DFT results

the LaRh2Si2(001) surface [I4/mmm, no. 139] (another cut of the same face) was studied in DFT (r2SCAN), where its electron work function equals 2.26 eV.

the HfIrPt(001) surface [Pnma, no. 62] was studied in DFT (r2SCAN), where its surface energy γ equals 2.10 J/m^2.

LiBe4AlN4 [C2/m, no. 12] was studied in DFT (r2SCAN), where its ρ equals 2.98 g/cm³, its E_compound − E_competing phases equals 42 meV atom⁻¹ and its E_coh equals 5.14 eV atom⁻¹.

Measurements on NaTaO3 (Pnma) find a band gap of 4.0 eV (orthorhombic perovskite). Within DD-r²SCANH with spin-orbit coupling, orthorhombic NaTaO3 [Pnma, no. 62] is found to have a theoretical bandgap energy of 4.85 eV.

CdCl2 [R-3m] was studied in r²SCAN+rVV10, where its total magnetic moment per atom equals 0.00 μ_B/atom.

the ZrSnS3(101) surface [Pnma, no. 62] was studied in r²SCAN+rVV10, where its surface energy γ equals 0.28 J/m^2.

BiMgAsTe4 [P21/m, no. 11] was studied in r²SCAN+rVV10, where its formation energy from the elements equals -0.36 eV atom⁻¹.

Within DFT (r2SCAN), Hg2SiO4 [Fddd, no. 70] is found to have a formation energy from the elements of -1.51 eV atom⁻¹.

Within r²SCAN+rVV10, TlOCl [R-3m, no. 166] is found to have a formation energy from the elements of -0.89 eV atom⁻¹.

Within DFT (r2SCAN), NbGeSb [P4/nmm, no. 129] is found to have a total magnetic moment per atom of 0.00 μ_B/atom.

Ge incorporated in Si(001) under Cl exposure with Δμ(Cl) = −0.45 eV was studied in LDA, where its γ equals 0.798 J/m^2, its clearing chemical potential equals -1.02 eV, its distance in μ from phase coexistence equals 0.57 eV and its seg. energy equals -0.0477 eV.

Within DFT-PBEsol, CdS/GaAs (anion first, Ga–Te pairs, ε = +2.5% in GaAs) is found to have a magnitude of the barrier strain of 0.386 %.

Within DFT (r2SCAN), Rh6AgGe4 [P-6m2, no. 187] is found to have a ρ of 10.21 g/cm³, an E_coh of 5.07 eV atom⁻¹ and a DOS at the Fermi level of 0.594 per eV per atom.

In the lab, SnO2 (Pbcn) shows a band gap of 3.74 eV (film, optical transmission). α-PbO2-type SnO2 [Pbcn, no. 60] (start: r²SCAN) was studied in G0W0@r²SCAN, where its minimum direct band gap Eg (G0W0 on r2SCAN) equals 3.69 eV and its Eg,dir − Eg (G0W0 on r2SCAN) equals 0.00 eV.

NpBi2 [Cmmm, no. 65] was studied in DFT (r2SCAN), where its formation energy from the elements equals -0.49 eV atom⁻¹.

Within DFT (r2SCAN), Ni2Pa3B2N3 [I4/mmm, no. 139] is found to have a ρ of 11.73 g/cm³, an E_compound − E_competing phases of 9 meV atom⁻¹, an E_coh of 6.76 eV atom⁻¹ and a DOS at the Fermi level of 0.46 per eV per atom.

Within r²SCAN with spin-orbit coupling, ΔSCF scaled to measurement, BaSi2O5 [Pmn21, no. 31] is found to have an A-band energy EA of Pb²⁺ in absorption of 5.25 eV.

the NaYCdF6(11-20) surface [P3, no. 143] (against: GaAs) was studied in HSE06, with the vacuum from r²SCAN+rVV10, where its ionisation potential at the HSE06 level equals 10.22 eV and its EA (HSE06) equals 2.66 eV.

the TlCoS2(0001) surface [R-3m, no. 166] (alternative slab cut, spin polarization off) was studied in r²SCAN+rVV10, where its surface energy γ equals 0.64 J/m^2.

Within r²SCAN+rVV10, LiWSbO6 [P312, no. 149] is found to have a total magnetic moment per atom of 0.00 μ_B/atom.

Measurements on PrPt (Cmcm) find a formation enthalpy of -206.9 kJ/mol (298 K, high temperature calorimetry). PrPt [Cmcm, no. 63] was studied in DFT (r2SCAN), where its formation energy from the elements equals -1.21 eV atom⁻¹.

Within RPBE, the Os overlayer on Co/Rh(111) held at 10000 Pa and 80 °C (remark: counted from water less hydrogen) is found to have an energy of oxygen in the adsorbed state of -0.14 eV.

Within DFT (r2SCAN), the Sc3AlN(100) surface [Pm-3m, no. 221] is found to have a surface energy γ of 1.52 J/m^2.

Within DFT (r2SCAN), MgO: MgO with 2 B and 1 C added, and 1 Mg removed, in charge state −2, structure 1a406a is found to have an E_rel (start = 0) of -6.25 eV.